DFT results

With r²SCAN, we obtain for aluminium orthovanadate (AlVO$_4$) (space group P6$_3$mc, #186) a calculated smallest direct gap of 3.656 eV. With HSE06@PBE, we obtain for Al3 Ga1 N4 (space group P-4m2, #115) (-3.6% (110) biaxial strain) a calculated smallest direct gap of 4.477 eV. Experimentally, Al3 Ga1 N4 (alloy, P63mc) has a band gap of 5.2 eV (film, doped, 295 K, photoluminescence). Calculations on double perovskite barium magnesium tungstate (space group Fm-3m, #225) (+1.6% (001) biaxial strain) with HSE06@PBE yield a calculated smallest direct gap of 4.723 eV. Calculations on Cd1 Se2 Zn1 (space group R3m, #160) with HSE06@PBE yield a calculated smallest direct gap of 1.415 eV. As measured, Cd1 Se2 Zn1 (alloy, F-43m) has a band gap of 2.1 eV (experimental value quoted from Adachi's 2009 compilation). Calculations on SiO2 (space group P6222) (+2.4% biaxial strain in the (10-10) plane, other dimensions held) with HSE06@PBE yield a calculated smallest direct gap of 7.266 eV. When unstrained SiO2 (P42/mnm) is measured, the optical gap is 8.75 eV (single crystal, 290 K, optical absorption threshold). With rSCAN, we obtain for an atomically thin sheet of Cl1 P1 W1 a calculated smallest direct gap of 0.907 eV. Calculations on B6 N5 P1 (space group Cm, #8) (+2.4% (001) biaxial strain) with HSE06@PBE yield a calculated smallest direct gap of 3.156 eV. With LDA, we obtain for an atomically thin sheet of stannous sulfide (SnS) (in the unit cell of SnSe) a calculated smallest direct gap of 1.426 eV. With r²SCAN, we obtain for Cd1 O4 Zn3 (space group P3m1, #156) a calculated smallest direct gap of 0.549 eV. When Cd1 O4 Zn3 (alloy, P63mc) is measured, the band gap is 2.46 eV (film, near-band-edge luminescence). Calculations on Mg4 O7 Zn3 (space group C2/m, #12) (C2/m ordering, 52% unlike pairs) with HSE06@PBE yield a calculated smallest direct gap of 4.210 eV. Calculations on Cd8 S1 Se4 Te3 (space group P3m1, #156) (+1% (0001) biaxial strain) with HSE06 yield a calculated smallest direct gap of 0.884 eV. With HSE06@PBE, we obtain for hafnium(IV) silicate (HfSiO$_4$) (space group R-3m, #166) (-1.5% (0001) biaxial strain) a calculated smallest direct gap of 6.294 eV. With HSE06@PBE, we obtain for an atomically thin sheet of tungsten(IV) selenide (WSe$_2$) a calculated smallest direct gap of 2.263 eV. With PBE, we obtain for O6 Sn1 Sr2 Ti1 (space group Fm-3m, #225) (-2.4% [110] uniaxial strain) a calculated smallest direct gap of 3.108 eV. With HSE06@PBE, we obtain for CsBiF6 (space group R-3) (+3.6% shear strain between [1-100] and [0001]) a calculated smallest direct gap of 5.071 eV. With PBE, we obtain for In2 N5 Sc2 Y1 (space group R3m, #160) (+2.4% (0001) biaxial strain) a calculated smallest direct gap of 1.290 eV. With HSE06, we obtain for tetragonal barium metatitanate (-1.5% (001) biaxial strain) a calculated smallest direct gap of 3.880 eV. Measurements on unstrained BaTiO3 (tetragonal, P4mm) find a smallest direct gap of 3.05 eV (single crystal, 298 K, from k^2 extrapolation, optical absorption edge). Calculations on Mo2 S3 Se1 (space group R3m, #160) (-1% (0001) biaxial strain) with GFN1-xTB (tight binding) (remark: doubtful: it relaxed to a cell whose proportions differ from the given one's by over 8%) yield a calculated smallest direct gap of 1.060 eV. With PBE0, we obtain for Al2 As1 P1 (space group R3m, #160) a calculated smallest direct gap of 3.697 eV. With PBE, we obtain for KAgIn2Te4 (space group I-4) a calculated smallest direct gap of 0.457 eV. With B3LYP, we obtain for Ge2TiSnO6 (space group P4mm) a calculated smallest direct gap of 4.144 eV. With PBEsol, we obtain for lithium fluoride (LiF) (space group Fm-3m, #225) (+1% [001] uniaxial strain) a calculated smallest direct gap of 9.064 eV. Experiment gives unstrained LiF (Fm-3m) a band gap of 13.6 eV (direct). Calculations on Bi1 Cl6 K2 Li1 (space group P4/mmm, #123) with GW (G0W0@PBE) yield a calculated smallest direct gap of 2.696 eV. Calculations on Li2 N2 Sn1 (space group P-3m1, #164) (+1% [0001] uniaxial strain) with PBEsol yield a calculated smallest direct gap of 2.225 eV.